Calculated properties

Q: What does PET-OMat-S (machine-learned potential) give for In2AlGaSbAs3 (space group Cm)?
A: The longitudinal speed of sound in a polycrystal is 4.216 km/s, the transverse speed of sound in a polycrystal is 2.383 km/s and the elastic Debye temperature is 259.5 K.

Q: What does GGA-PBEsol give for Hf6SeS5 (space group No. 189)?
A: The longitudinal speed of sound in a polycrystal is 5.198 km/s, the transverse speed of sound in a polycrystal is 3.039 km/s and the elastic Debye temperature is 391.4 K.

Q: What does GGA-PBEsol give for CrCo2 (space group No. 71)?
A: The longitudinal speed of sound in a polycrystal is 7.132 km/s, the transverse speed of sound in a polycrystal is 3.973 km/s and the elastic Debye temperature is 604.9 K.

Q: What does GGA-PBEsol give for Zr2Nb2CN (space group No. 10)?
A: The longitudinal speed of sound in a polycrystal is 6.567 km/s, the transverse speed of sound in a polycrystal is 3.567 km/s and the elastic Debye temperature is 482.5 K.

Task: estimate the HSE result for Be2Zn3CdSe3STe2 (space group No. 1).
Answer: longitudinal speed of sound in a polycrystal 4.429 km/s, transverse speed of sound in a polycrystal 2.436 km/s and elastic Debye temperature 284.2 K

Task: estimate the GGA-PBEsol result for Nb2V4N3 (space group No. 5).
Answer: longitudinal speed of sound in a polycrystal 8.110 km/s, transverse speed of sound in a polycrystal 4.461 km/s and elastic Debye temperature 661.1 K

Q: What does MACE-MPA-0+D3(BJ) (machine-learned potential) give for Ba2ZnSeO6 (space group No. 225)?
A: The longitudinal speed of sound in a polycrystal is 5.413 km/s, the transverse speed of sound in a polycrystal is 2.879 km/s and the elastic Debye temperature is 407.1 K.

Task: estimate the GGA-PBEsol result for KTlLi3I5 (space group No. 8).
Answer: longitudinal speed of sound in a polycrystal 2.328 km/s, transverse speed of sound in a polycrystal 1.243 km/s and elastic Debye temperature 129.0 K

Task: estimate the GGA-PBEsol result for TiAgAl (space group No. 71).
Answer: longitudinal speed of sound in a polycrystal 5.599 km/s, transverse speed of sound in a polycrystal 2.988 km/s and elastic Debye temperature 393.6 K

Task: estimate the PET-OMAD-S (machine-learned potential) result for RhIn2 (space group Fm-3m).
Answer: longitudinal speed of sound in a polycrystal 3.932 km/s, transverse speed of sound in a polycrystal 1.753 km/s and elastic Debye temperature 214.2 K

Q: What does PET-OMat-S (machine-learned potential) give for Cu6InSn (space group No. 225)?
A: The longitudinal speed of sound in a polycrystal is 4.072 km/s, the transverse speed of sound in a polycrystal is 1.884 km/s and the elastic Debye temperature is 259.6 K.

Q: What does r²SCAN give for BaSrCd4Ag2Zn2 (space group No. 38)?
A: The longitudinal speed of sound in a polycrystal is 3.149 km/s, the transverse speed of sound in a polycrystal is 1.500 km/s and the elastic Debye temperature is 172.2 K.

Q: What does SevenNet-0 (machine-learned potential) give for In4AsBi3 (space group P-43m)?
A: The longitudinal speed of sound in a polycrystal is 2.694 km/s, the transverse speed of sound in a polycrystal is 1.240 km/s and the elastic Debye temperature is 124.1 K.

Task: estimate the GGA-PBEsol result for VMo2 (space group No. 63).
Answer: longitudinal speed of sound in a polycrystal 6.562 km/s, transverse speed of sound in a polycrystal 3.404 km/s and elastic Debye temperature 465.1 K

Q: What does GGA-PBEsol give for NbWAl (space group No. 63)?
A: The longitudinal speed of sound in a polycrystal is 5.373 km/s, the transverse speed of sound in a polycrystal is 2.704 km/s and the elastic Debye temperature is 357.9 K.

Q: What does PET-OMAD-S (machine-learned potential) give for antiperovskite Ca3NBi?
A: The longitudinal speed of sound in a polycrystal is 5.034 km/s, the transverse speed of sound in a polycrystal is 3.198 km/s and the elastic Debye temperature is 369.6 K.

Task: estimate the GGA-PBEsol result for La6Ge2SeS3 (space group No. 5).
Answer: longitudinal speed of sound in a polycrystal 4.637 km/s, transverse speed of sound in a polycrystal 2.622 km/s and elastic Debye temperature 290.4 K

Task: estimate the PET-OMat-S+D3(BJ) (machine-learned potential) result for LiZnP (space group No. 216).
Answer: longitudinal speed of sound in a polycrystal 6.424 km/s, transverse speed of sound in a polycrystal 4.061 km/s and elastic Debye temperature 540.0 K

Q: What does PET-OMAD-S (machine-learned potential) give for VZn3 (space group No. 221)?
A: The longitudinal speed of sound in a polycrystal is 5.379 km/s, the transverse speed of sound in a polycrystal is 2.978 km/s and the elastic Debye temperature is 417.1 K.

Task: estimate the GGA-PBEsol result for BiSb3O6 (space group No. 7).
Answer: longitudinal speed of sound in a polycrystal 3.056 km/s, transverse speed of sound in a polycrystal 1.936 km/s and elastic Debye temperature 247.8 K

Task: estimate the GGA-PBEsol result for Cu2AlGaTe4 (space group No. 82).
Answer: longitudinal speed of sound in a polycrystal 4.019 km/s, transverse speed of sound in a polycrystal 2.138 km/s and elastic Debye temperature 237.4 K

Task: estimate the GGA-PBEsol result for La2Zn3Hg3Si2 (space group C2).
Answer: longitudinal speed of sound in a polycrystal 4.012 km/s, transverse speed of sound in a polycrystal 2.281 km/s and elastic Debye temperature 276.6 K

Task: estimate the GGA-PBEsol result for RuIrO4 (space group Cmmm).
Answer: longitudinal speed of sound in a polycrystal 6.736 km/s, transverse speed of sound in a polycrystal 3.307 km/s and elastic Debye temperature 506.7 K

Task: estimate the GGA-PBEsol result for MnPtCu2 (space group No. 139).
Answer: longitudinal speed of sound in a polycrystal 4.732 km/s, transverse speed of sound in a polycrystal 2.372 km/s and elastic Debye temperature 338.6 K

Task: estimate the GGA-PBEsol result for Cu3PtCd8 (space group No. 221).
Answer: longitudinal speed of sound in a polycrystal 3.164 km/s, transverse speed of sound in a polycrystal 1.019 km/s and elastic Debye temperature 127.5 K

Q: What does GGA-PBEsol give for TaNb2Co6Cu3 (space group No. 71)?
A: The longitudinal speed of sound in a polycrystal is 5.480 km/s, the transverse speed of sound in a polycrystal is 2.372 km/s and the elastic Debye temperature is 348.2 K.

Task: estimate the HSE result for La3Zn3SiGe2 (space group No. 155).
Answer: longitudinal speed of sound in a polycrystal 5.008 km/s, transverse speed of sound in a polycrystal 3.112 km/s and elastic Debye temperature 358.6 K

Q: What does SevenNet-l3i5 (machine-learned potential) give for K2AuI (space group No. 225)?
A: The longitudinal speed of sound in a polycrystal is 2.166 km/s, the transverse speed of sound in a polycrystal is 0.924 km/s and the elastic Debye temperature is 92.33 K.

Task: estimate the BEEF-vdW result for MgZnSiS4 (space group No. 74).
Answer: longitudinal speed of sound in a polycrystal 6.339 km/s, transverse speed of sound in a polycrystal 3.363 km/s and elastic Debye temperature 420.9 K

Q: What does MACE-MPA-0 (machine-learned potential) give for CaYCu4 (space group No. 216)?
A: The longitudinal speed of sound in a polycrystal is 4.131 km/s, the transverse speed of sound in a polycrystal is 2.030 km/s and the elastic Debye temperature is 261.5 K.

Task: estimate the PET-OMAD-S (machine-learned potential) result for gamma-CuI (P = 1 GPa).
Answer: longitudinal speed of sound in a polycrystal 3.468 km/s, transverse speed of sound in a polycrystal 1.554 km/s and elastic Debye temperature 176.4 K
In experiments on CuI (F-43m) at ambient pressure, the Debye temperature is 165 K (from elastic constants, from the elastic constants measured by Hanson et al.). In experiments on CuI (zincblende, F-43m) at ambient pressure, the longitudinal speed of sound is 2.797 km/s (single crystal, 300 K, Hill average of single-crystal constants, ultrasonic pulse).

Task: estimate the PET-OMAD-S (machine-learned potential) result for Sr6TiO8 (space group No. 225).
Answer: longitudinal speed of sound in a polycrystal 6.205 km/s, transverse speed of sound in a polycrystal 3.695 km/s and elastic Debye temperature 479.0 K